[PET-MAD-S 1.6 (machine-learned potential)] ordered AgAl₀.₅Ga₀.₅Te₂ (P3m1), 2/2 superlattice: volume = 31.3 Å³ per atom
[PET-MAD-S 1.6 (machine-learned potential)] HfZrTi2Ge4 (Pmm2), 1 + 1 superlattice: volume = 17.3 Å³ per atom
[DFT-PBEsol] Co₂Fe₂NiPt (P4mm), 2/2 superlattice: volume = 11.6 Å³ per atom
[DFT (LDA)] zinc-blende gallium phosphide: volume = 20.1 Å³ per atom [measured: volume 20.24 Å³/atom (diffraction)]
[SevenNet-l3i5 (machine-learned potential)] CoGeRuZn (F4̄3m): volume = 12.9 Å³ per atom
[MACE-MPA-0 (machine-learned potential)] ReW₃ (P4₂/mmc): volume = 16.0 Å³ per atom
[DFT-PBEsol] HfSiC2 (P63mc): volume = 13.0 Å³ per atom
[DFT-PBEsol] ordered Hf₀.₅Ti₀.₅O₂ (P4̄2₁m), 2/2 superlattice: volume = 11.3 Å³ per atom
[GFN1-xTB (tight binding)] C₆GeHfSi₄ (P3m1), 1/1 superlattice: volume = 12.2 Å³ per atom
[DFT-PBEsol] Ag₂AuCu₄Sn (P3m1), 2/2 superlattice: volume = 15.4 Å³ per atom
[PET-OMAD-S (machine-learned potential)] MoReW₆ (P2/m), 1/1 superlattice: volume = 15.5 Å³ per atom
[PET-MAD-S 1.6+D3(BJ) (machine-learned potential)] GeSe₄Zn₂ (I4̄2m): volume = 24.0 Å³ per atom
[DFT (LDA)] MnNiO₆Y₂ (P6̄m2), 1/1 superlattice: volume = 11.6 Å³ per atom
[DFT-PBEsol] Al2AsP (P3m1), 2 + 2 superlattice: volume = 21.7 Å³ per atom
[DFT (r2SCAN)] SrO2 (I4/mmm): volume = 13.9 Å³ per atom [measured: volume 13.76 Å³/atom (diffraction)]
[PET-OMAD-S (machine-learned potential)] ordered Sc₀.₅Ga₀.₅N (P3m1): volume = 12.8 Å³ per atom
[PET-OMat-S (machine-learned potential)] AsBiCoPd (Pmm2): volume = 18.5 Å³ per atom
[DFT-PBEsol] ordered PtGe₀.₅Si₀.₅ (Pmn2₁): volume = 15.5 Å³ per atom
[DFT-PBEsol] AgIn₂NaSe₄ (I4̄), 1/1 superlattice: volume = 28.7 Å³ per atom
[SevenNet-0 (machine-learned potential)] chalcopyrite silver indium selenide: volume = 29.1 Å³ per atom [measured: volume 27.27 Å³/atom (diffraction)]
[MEAM (force field)] B2 CuPd (Pm3̄m), 1/1 superlattice: volume = 12.7 Å³ per atom [measured: CuPd (Pm-3m): volume 13.34 Å³/atom (diffraction)]
[AM05] ordered LiTa₀.₅Nb₀.₅O₃ (R3), 2/2 superlattice: volume = 10.7 Å³ per atom
[rVV10] InAuB2C2 (P-3m1): volume = 12.9 Å³ per atom
[DFT-PBEsol] Fe2PtNi (P4/mmm): volume = 12.1 Å³ per atom